Within HSE06, tetragonal Ba2AgScO4 (P4/mmm) is found to have a calculated Eg^dir of 3.30 eV and a calculated Eg (with SOC) of 3.11 eV.

Within HSE06, tetragonal aurous iodide (P42/ncm) is found to have a calculated Eg^dir of 2.72 eV.

Within HSE06, RaPbCl2F2 (P4mm) is found to have a calculated Eg^dir of 5.20 eV, a calculated Eg (with SOC) of 4.58 eV, a volumetric mass density of 6.50 g/cm3 and a decomposition energy ΔEd (compound minus competing phases) of 26 meV per atom.

orthorhombic-I HfO2 (Pbca) was studied in HSE06, where its calculated Eg^dir equals 6.13 eV and its calculated Eg (with SOC) equals 5.96 eV. Measurements on HfO2 (monoclinic, P21/c) find a smallest direct gap of 5.61 eV (powder, 300 K, diffuse reflectance). Measurements on HfO2 (phase not stated) find a band gap of 5.8 eV.

hexagonal Bi2Ge3O9 (P63/m) was studied in HSEsol, where its calculated Eg^dir equals 4.56 eV, its volumetric mass density equals 6.29 g/cm3 and its decomposition energy ΔEd (compound minus competing phases) equals 28 meV per atom.

trigonal Bi3AlSi6O18 (P3) was studied in r²SCANh, where its calculated Eg^dir equals 5.21 eV, its calculated Eg (with SOC) equals 5.04 eV, its volumetric mass density equals 4.84 g/cm3 and its decomposition energy ΔEd (compound minus competing phases) equals 85 meV per atom.

SrGa4O7 (C2/c) was studied in HSE06, where its calculated Eg^dir equals 4.35 eV, its calculated Eg (with SOC) equals 4.35 eV, its volumetric mass density equals 4.63 g/cm3 and its decomposition energy ΔEd (compound minus competing phases) equals -17 meV per atom.

Within HSE06, triclinic La12In20O47Se (P1) is found to have a calculated Eg^dir of 2.87 eV, a calculated Eg (with SOC) of 2.83 eV, a volumetric mass density of 6.59 g/cm3 and a decomposition energy ΔEd (compound minus competing phases) of 52 meV per atom.